We ran r2SCAN on Li3 Mo1 O5 Zn1 (space group P-1, triclinic) and found that its density is 4.76 g/cm³, its energy above competing phases is 53 meV/atom and its cohesive energy is 4.68 eV/atom.
We ran r2SCAN+rVV10 on Br2 Mg1 (space group Ibam, orthorhombic) and found that its net moment is 0.00 μB/atom.
We ran r2SCAN+rVV10 on Ba3 F4 Sb2 Te4 (space group P3m1, trigonal) and found that its density is 5.61 g/cm³, its energy above competing phases is 72 meV/atom and its cohesive energy is 4.25 eV/atom.
When Ag3P16I3 (space group Pmn21) is calculated with HSE06, the calculated least direct gap is 1.03 eV and the calculated band gap with spin-orbit coupling is 1.03 eV.
We ran HSE06 on Cl6 Cs2 In1 K1 (space group Fm-3m, cubic) and found that its calculated band gap is 5.05 eV.
When Li2LaI3 (space group R-3m) is calculated with r2SCAN+rVV10, the energy of formation is -1.31 eV/atom.
We ran r2SCAN, averaged at 300 K on Ba2 Ga1 O6 Ta1 (space group Fm-3m, cubic) and found that its mean hole mass is 2.03 mₑ.
When Be2 Pd1 Rh1 (space group Cmmm, orthorhombic) is calculated with r2SCAN, the calculated band gap is 0.00 eV.
When Cu1 Rb2 S4 V1 (space group Fddd, orthorhombic) is calculated with r2SCAN+rVV10, the static permittivity is 7.0.
We ran r2SCAN on H1 Lu1 (space group P-3m1, trigonal) and found that its volume is 15.4 Å³/atom.
When monoclinic AlNbO₄ (space group C2/m, monoclinic) is calculated with PBEsol (remark: without LO-TO splitting), the top optical phonon is 920 cm-1.
When H1 K3 (space group P-3m1, trigonal) is calculated with r2SCAN+rVV10, the net moment is 0.00 μB/atom.
We ran anisotropic Eliashberg theory in PBEsol on As1 I2 La2 (space group P-3m1, trigonal) and found that its superconducting temperature by anisotropic Eliashberg theory is 0.0 K.
We ran HSE06 on Ag1 Sc1 Se2 (space group P-3m1, trigonal) and found that its calculated band gap is 1.44 eV.
We ran PBEsol on Ge1 K2 O3 (space group Cmc2₁, orthorhombic) and found that its net moment is 0.00 μB/atom.
We ran r2SCAN on O2 Si1 (space group I-42d, tetragonal) and found that its electronic permittivity is 2.19. Experimentally, O2 Si1 (phase not stated) has an electronic permittivity of 2.37.
When S7 Ta2 Ti3 (space group P3m1, trigonal) (wavelength: 633, thickness: 10) is calculated with r2SCAN+D4, the least plasma energy over polarisations is 0.16 eV, the reflectance at 633 nm is 35 %, the plasmonic quality −ε1/ε2 at 633 nm is 0.00, the lightness L* is 65, the redness a* is 4 and the yellowness b* is -5.
We ran Boltzmann equation in PET-MAD, on a structure that the potential relaxed and DFT didn't on MgNb2O4 (space group Pm) (temperature: 300, grain: 20) and found that its share of the lattice thermal conductivity that is tunnelling between modes at 300 K by the Boltzmann equation in a learned potential is 0.0 %, its share of the heat-carrying phonons' scattering that is by four-phonon collisions at 300 K by the Boltzmann equation in a learned potential is 4 %, its free path beyond which half of the heat is carried at 300 K by the Boltzmann equation in a learned potential is 49.0 nm and its mean lattice thermal conductivity in grains of 20 nm at 300 K by the Boltzmann equation in a learned potential is 8.4 W/(m K).
We ran r2SCAN on Ag1 Ca1 Mg2 (space group Pnma, orthorhombic) and found that its volume is 24.6 Å³/atom.
When As1 Si1 Ta1 (space group P4/nmm, tetragonal) is calculated with r2SCAN, the phonon-limited resistivity at 300 K is 42.5 μΩ cm. As measured, As1 Si1 Ta1 (P4/nmm) has a resistivity of 154 μΩ cm (nanostructure, 255 nm, 300 K, four-terminal resistance).
We ran r2SCAN on chalcopyrite-type BeSiP₂ and found that its net moment is 0.00 μB/atom.
When Mg1 Na1 Sb1 (space group P4/nmm, tetragonal) is calculated with derived from G₀W₀@r2SCAN, the calculated mismatch between the G0W0 gap and 2.3 eV is 0.25 eV.
We ran linear response in r2SCAN on Au2 Lu1 (space group I4/mmm, tetragonal) and found that its electron-phonon coupling λ in r2SCAN is 0.18.
When Ca1 Hg1 O2 (space group R-3m, rhombohedral) is calculated with HSE06, the electronic permittivity is 3.60, the lowest optical vibration at Γ is 121 cm⁻¹ and the highest vibration at Γ, with the longitudinal shift is 748 cm⁻¹.